Mn(C3H6O)2(SCN)2 (P-1): theory against experiment

Volume
- calculated, r²SCAN+rVV10: 11.28 Å³/atom
- expt.: 12.28 Å³/atom (298 K, diffraction)